{"formula": "NiPt2Ti3Ge3", "sg": "I-4m2", "case": "+2.4% equibiaxial strain in (001)", "xc": "GW (G0W0@PBEsol)", "calculated min. direct gap [eV]": 0.918}
{"formula": "antifluorite Mg2Ge", "sg": "Fm-3m", "case": "at 1 GPa", "xc": "HSE06@PBE", "calculated min. direct gap [eV]": 1.843, "expt.": "Mg2Ge (Fm-3m) at ambient pressure: smallest direct gap = 1.64 eV"}
{"formula": "ordered Cd0.5Zn0.5S0.5Se0.5", "sg": "Pmm2", "xc": "r²SCANh", "calculated min. direct gap [eV]": 2.048, "expt.": "Cd0.5Zn0.5S0.5Se0.5 (wurtzite, P63mc): band gap = 2.43 eV (film, 300 K, optical transmission)"}
{"formula": "ScAl3C3", "sg": "P63/mmc", "case": "-0.5% uniaxial strain along [0001]", "xc": "HSE03", "remark": "doubtful: the step to a band edge, which was taken from another method's bands, may not hold here", "calculated min. direct gap [eV]": 2.172}
{"formula": "GeTi2O6", "sg": "C2", "xc": "GGA-PBE", "calculated min. direct gap [eV]": 3.785}
{"formula": "zinc-blende cadmium selenide", "sg": "F-43m", "xc": "PBE+D3(BJ)", "calculated min. direct gap [eV]": 0.542, "expt.": "band gap = 1.7 eV (zincblende, 300 K)"}
{"formula": "calcium carbonate", "sg": "Ama2", "case": "P = 2.5 GPa", "xc": "GW (G0W0@PBE)", "calculated min. direct gap [eV]": 8.078}
{"formula": "α-germanium selenide", "xc": "GW (G0W0@PBEsol)", "calculated min. direct gap [eV]": 1.238, "expt.": "smallest direct gap = 1.15 eV (single crystal, room-temperature absorption)"}
{"formula": "Ca2TiSnO6", "sg": "Fm-3m", "xc": "GGA-PBEsol", "calculated min. direct gap [eV]": 3.280}
{"formula": "ordered Mg0.25Zn0.75O", "sg": "P3m1", "case": "+0.8% equibiaxial strain in (0001)", "xc": "GW (G0W0@PBEsol)", "calculated min. direct gap [eV]": 2.533, "expt.": "Mg0.25Zn0.75O (alloy, wurtzite, P63mc): band gap = 3.8 eV (film, 300 K, optical absorption)"}
{"formula": "CaPbHfTiO6", "sg": "I-4", "xc": "GGA-PBE", "calculated min. direct gap [eV]": 2.665}
{"formula": "KNaH2S2", "sg": "Pm", "case": "-0.5% biaxial strain in the (001) plane", "xc": "GGA-PBE", "calculated min. direct gap [eV]": 2.878}
{"formula": "Sn3MgO4", "sg": "P4mm", "xc": "HSE06@PBE", "calculated min. direct gap [eV]": 2.462}
{"formula": "InScGaN3", "sg": "Imm2", "xc": "revTPSS", "calculated min. direct gap [eV]": 1.448}
{"formula": "HfSiC2", "sg": "P63mc", "xc": "HSEsol", "calculated min. direct gap [eV]": 1.743}
{"formula": "tetragonal lead titanate", "sg": "P4mm", "case": "under uniaxial strain of -2.25% in the [001] direction", "xc": "GW (G0W0@PBE)", "calculated min. direct gap [eV]": 4.509}